Computed values

## Li2SrSe2 (space group P-3m1, #164)
PET-OMat-S (machine-learned potential) results
remark: without LO-TO splitting
highest zone-center phonon frequency: 344 cm-1

## Pb4SSe2Te (space group R3m)
r²SCAN results
remark: without LO-TO splitting
highest zone-center phonon frequency: 198 cm-1

## NbPt (space group P4/mmm, #123), at the lattice parameters of NbRh
BEEF-vdW results
remark: without LO-TO splitting
highest zone-center phonon frequency: 210 cm-1

## aluminum monotelluride (space group Fm-3m, #225)
PBEsol results
remark: without LO-TO splitting
highest zone-center phonon frequency: 150 cm-1

## stannite CZTSe, +2% (110) biaxial strain, out-of-plane dimension fixed
PET-OMAD-S (machine-learned potential) results
remark: without LO-TO splitting
highest zone-center phonon frequency: 211 cm-1
measured: unstrained Cu2ZnSnSe4 (I-4): highest zone-centre phonon = 236 cm⁻¹ (powder, Raman)

## rutile titanium dioxide
PBEsol results
remark: without LO-TO splitting
highest zone-center phonon frequency: 795 cm-1
measured: highest zone-centre phonon = 826 cm⁻¹ (rutile, single crystal, B2g mode)

## CaCu2Si (space group R-3m, #166)
PET-MAD-S 1.6 (machine-learned potential) results
remark: without LO-TO splitting
highest zone-center phonon frequency: 358 cm-1

## Ta4Mo (space group R-3m), +0.75% uniaxial strain along [11-20]
EAM (force field) results
remark: without LO-TO splitting
highest zone-center phonon frequency: 186 cm-1